First-principles data

| Crystal | Symmetry | System | Functional | Remark | Highest phonon wavenumber at q = 0 (without LO–TO splitting) [cm⁻¹] | experimental value |
|---|---|---|---|---|---|---|
| marcasite FeTe2 | Pnnm | +2% uniaxial strain along [010], other dimensions held | PET-OMat-S (machine-learned potential) | without LO-TO splitting | 251 | - |
| tetragonal MnIrAl2 | P4/mmm | - | SevenNet-0 (machine-learned potential) | without LO-TO splitting | 307 | - |
| BaPbTi2S6 | P4/mmm | - | PET-OMat-S (machine-learned potential) | without LO-TO splitting | 377 | - |
| orthorhombic SiGe7 | Pmm2 | +0.75% [100]/[010] shear strain | DFT (PBE) | without LO-TO splitting | 372 | - |
| trigonal GeSi3 | P3m1 | ε_biax = +2% in the (10-10) plane | Tersoff (force field) | without LO-TO splitting | 505 | Si0.75Ge0.25 (diamond-type random alloy, Fd-3m): highest zone-centre phonon 502 cm⁻¹ (film, 300 K, Raman scattering) |
| GaAs | - | uniaxially strained by +1.6% along [110] | bond-order (force field) | without LO-TO splitting | 303 | unstrained GaAs (F-43m): highest zone-centre phonon 269.1 cm⁻¹ (polycrystal, 295 K, micro-Raman) |
| cubic GeSi7 | P-43m | - | GFN1-xTB (tight binding) | without LO-TO splitting | 439 | - |
| orthorhombic HfZr2TiO8 | C222 | uniaxially strained by -1.6% along [001] | PET-OMat-S (machine-learned potential) | without LO-TO splitting | 797 | - |
| tetragonal TiO2 | P42/nmc | lattice parameters set to HfO2 values | PBE+U | without LO-TO splitting | 557 | unstrained TiO2 (rutile, P42/mnm): highest zone-centre phonon 24.78 THz (B2g mode, Raman scattering) |
| B2 OsSi | - | - | PET-OMat-S (machine-learned potential) | without LO-TO splitting | 222 | - |
| B1 HfC | - | - | DFT (PBEsol) | without LO-TO splitting | 456 | - |
| trigonal AsGa3N4 | P3m1 | - | PET-OMat-S+D3(BJ) (machine-learned potential) | without LO-TO splitting | 622 | - |
| As2Te2O | R3m | - | SevenNet-l3i5+D3(BJ) (machine-learned potential) | without LO-TO splitting | 290 | - |
| BNbO4 | I41/amd | - | DFT (PBEsol) | without LO-TO splitting | 976 | - |
| hexagonal ThRh2 | P63/mmc | external pressure of 1.5 GPa | DFT (PBEsol) | without LO-TO splitting | 158 | - |
| PtRu2 | I4/mmm | - | MACE-MPA-0 (machine-learned potential) | without LO-TO splitting | 215 | - |
| tetragonal ScGaN2 | P4/mmm | lattice parameters set to ScAlN2 values | DFT (PBEsol) | without LO-TO splitting | 606 | - |
| cubic RbGeBr3 | Pm-3m | external pressure of 2 GPa | PET-OMat-S (machine-learned potential) | without LO-TO splitting | 73 | - |
| rhombohedral InTe | R3m | - | MACE-MPA-0+D3(BJ) (machine-learned potential) | without LO-TO splitting | 196 | - |
| rhombohedral Cs4HfZrI12 | R-3m | - | PET-OMat-S (machine-learned potential) | without LO-TO splitting | 189 | - |
| tetragonal Bi3Ta2N3O4 | I-4m2 | - | MACE-MPA-0 (machine-learned potential) | without LO-TO splitting | 539 | - |
| monoclinic Ca2Ti2MnO8 | C2/m | ε_biax = -1% in the (001) plane | PET-OMat-S (machine-learned potential) | without LO-TO splitting | 667 | - |
| orthorhombic LuAlSn | Imma | - | PET-OMAD-S (machine-learned potential) | without LO-TO splitting | 379 | - |
| cubic La3HgN | Pm-3m | external pressure of 1 GPa | PBE+D3 | without LO-TO splitting | 320 | - |